At the DFT-LDA level, the (10-10) facet of Sc2AlN3 (space group P-3m1, No. 164) (thickness t = 8.1 Å) shows an electron affinity of 3.3 eV.

According to DFT-LDA, BiSbSe3 (space group R3m) has a formation energy of -0.3 eV per atom.

At the r²SCAN level, the (1 1 1) facet of α-W (thickness t = 5.5 Å) shows a surface energy of 3.8 J/m². In the lab, W (Im-3m) shows a mean surface energy of 2.9 J/m².

According to DFT-LDA, TiCr3Fe4S8 (space group P-3m1, No. 164) (remark: not the ground state) has a density of states within about 0.4 eV of the Fermi level of 1.025 states/eV per atom and a largest spin moment on one atom of 2.758 μB.

At the GGA-PBE level, the (0 1 0) facet of monoclinic ZrO2 (thickness t = 10.5 Å) shows an ionization energy of 3.6 eV.

According to PBE+D3(BJ), In5GaSe5S (space group Cm, No. 8) has a mean spacing of the layers of 8.224 Å.

At the GGA-PBE level, the (010) surface of Pb6SeS5 (space group C2/m) (19.2 Å film) shows a mean distance to the nearest neighbour of 2.873 Å, a distance between the film's outermost nuclei of 17.02 Å and a shortest distance between two atoms of 2.778 Å.

At the PBE0@PBE level, a sheet of ordered AsSbBr2.5Cl0.5I3 (remark: doubtful) shows an electron affinity of 3.3 eV.

At the GGA-PBEsol level, wurtzite ZnTe (space group P63mc) shows a lattice constant a of 4.279 Å and a lattice constant c of 7.039 Å. Experiment gives it a = 4.27, c = 6.99 Å (diffraction).

At the GGA-PBEsol level, the (1 0 1) facet of InTe (space group I4/mcm, No. 140) (thickness t = 10.7 Å) shows a surface energy of 0.4 J/m².

According to PBE+rVV10L, Cd substituting for Cu in SnCuO2 (space group P4mm) (1 in 8) (remark: doubtful: it includes the strain energy of another functional's geometry) has a substitution energy of -1.0 eV.

According to GGA-PBE, NbTe4 (space group P4/mcc) has a volume of 31 Å³ per atom. In experiments on it, the volume is 28.88 Å³/atom (diffraction).

At the GGA-PBE level, a sheet of BP (space group P63/mmc, No. 194) (number of layers: 2) shows a hole mass (harmonic mean over directions) of 0.138 m_e.

According to r²SCAN, the neutral V_Si defect in ZrGe3Si2N8 (space group R-3m, No. 166) (28-atom simulation cell) (remark: doubtful: the moment doesn't fit the electron count, so bands are partly filled on this k-mesh) has a net spin moment of the cell of 3.288 μB and a largest spin moment on one atom of 0.626 μB.

According to GGA-PBEsol, KLaZrSnO6 (space group I4/mmm, No. 139) (remark: doubtful) has a hole mass (harmonic mean over directions) of 1.545 m_e.

At the r²SCAN level, the Pb_Sb defect (site 1 of 2) in Ge2Sb2Te5 (space group Cm, No. 8) (1/8 substitution) shows a lattice constant a of 13.57 Å, a lattice constant b of 6.080 Å, a lattice constant c of 9.580 Å, a mean distance from the doped site to its 6 nearest neighbours of 3.195 Å and a change in volume per atom of 0.754 %.